Computed values

AM05 predicts that GaAl2P3 (Imm2) (+2% biaxial strain in the (001) plane) has a calculated smallest direct gap of 1.877 eV.
DFT-r2SCAN gives Sr2OIBr (Ima2) (-1.5% biaxial strain in the (100) plane) a longest distance from Br to its first shell of neighbours of 3.150 Å.
DFT-HSE06 predicts that TeO2 (Fdd2) (+3% biaxial strain in the (001) plane) has a calculated smallest direct gap of 4.855 eV. In the lab, unstrained TeO2 (alpha-TeO2 (paratellurite), P41212) shows a smallest direct gap of 3.79 eV (powder, diffuse reflectance spectroscopy).
DFT (LDA) gives Ba2SrPbSe4 (P2/m) a shear modulus (Hill average) of 26.58 GPa, a Young's modulus (Hill average) of 67.61 GPa, a Poisson's ratio (Hill average) of 0.272, a longitudinal speed of sound in a polycrystal of 3.806 km/s and a transverse speed of sound in a polycrystal of 2.131 km/s.
HSE06+D3(BJ) gives Mo2O2BrCl7 (P1) a shear modulus (Hill average) of 7.91 GPa, a Young's modulus (Hill average) of 19.24 GPa, a highest zone-centre vibration of the computed cell of 1054 cm⁻¹, an energy of mixing from MoOCl4 and MoOBr4 in the I4 structure of 1.852 meV/atom and a Poisson's ratio (Hill average) of 0.216.
MS1 gives In2PAs (R3m) (+3% biaxial strain in the (0001) plane) a volume of 29 Å³/atom.
DFT-PBEsol gives Hf2PbC (P63/mmc) (+1.5% biaxial strain in the (0001) plane, other dimensions held) a density of states within about 0.2 eV of the Fermi level of 0.382 states/eV per atom, an energy relative to the unstrained cell of 7.972 meV/atom and a mean in-plane stress, positive in tension of 4.772 GPa.
DFT-HSE06 gives KIF2 (P6_3/mmc) (+3% biaxial strain in the (10-10) plane, other dimensions held) a calculated band gap of 3.0 eV.